DFT results

Crystal  Space group  Case  measured  Theory  Remark  Volume per atom [Å^3/atom]
σ-AlTa2  P42/mnm  +1.2% equibiaxial strain in (001)  -  SevenNet-0 (machine-learned potential)  -  17.5
triclinic C16H4Cl4N4  P-1  at p = 6 GPa  C16H4Cl4N4 (P-1) at ambient pressure: volume = 12.89 Å³/atom (296 K, diffraction)  rVV10  -  10.2
RuCo2NiAl2  P3m1  at 2.5 GPa  -  DFT (r2SCAN)  -  11.7
monoclinic Cu7Li3  C2/m  -  -  DFT (r2SCAN)  -  11.7
monoclinic AuAg7  C2/m  -  -  GFN1-xTB (tight binding)  -  19.0
wurtzite ZnSe  P63mc  -1.5% [11-20] uniaxial strain  unstrained ZnSe (P63mc): volume = 22.39 Å³/atom (diffraction)  PET-MAD-S 1.6 (machine-learned potential)  -  22.6
RuBi2  C2/m  -  -  hybrid DFT (HSE06)  -  25.3
cubic MoTaNb2  Fm-3m  -  -  BLYP  -  18.1
orthorhombic ZnCa3O4  Amm2  -  -  DFT (r2SCAN)  -  16.7
tetragonal CoCu2Cl4  I-42m  -  -  hybrid DFT (HSE06)  -  22.7
tetragonal MoLa2O6  I-42m  -  volume = 14.85 Å³/atom (diffraction)  DFT (PBEsol)  -  16.2
hexagonal PbZr2P  P63/mmc  -  -  DFT (PBEsol)  -  21.1
NaCl-type GaN  -  +1.5% equibiaxial strain in (110)  unstrained GaN (P63mc): volume = 11.52 Å³/atom (diffraction)  PET-OMat-S (machine-learned potential)  -  10.0
TiNbTe  P4/nmm  -  -  rev-vdW-DF2  -  21.0
tetragonal AlRu5Mo4  P4/mmm  -  -  PET-OMat-S (machine-learned potential)  -  14.6
orthorhombic Rh5CrV2  Imm2  -  -  DFT (r2SCAN)  doubtful  13.5
orthorhombic AlTiO3  Pnma  +1.5% equibiaxial strain in (001)  -  DFT (r2SCAN)  -  9.1
orthorhombic Co3Ru4Mo  Cmm2  at p = 1.5 GPa  -  DFT (PBEsol)  -  12.3
Pd2AlSn  P21/c  -2.4% uniaxial strain along [001]  -  DFT (PBEsol)  -  17.0
LaZr2Pb  Cmcm  -  -  DFT (PBEsol)  -  27.3
orthorhombic CuMg2Sr  Cmcm  -  -  BEEF-vdW  -  25.7
rhombohedral AuBa2P  R3m  -  -  r²SCAN+D4  -  36.3
tetragonal Al3Cr4Ta  P4/mmm  -  -  MACE-MPA-0 (machine-learned potential)  -  14.4
monoclinic Si6Sn5  C2/c  -  -  DFT (PBEsol)  -  21.3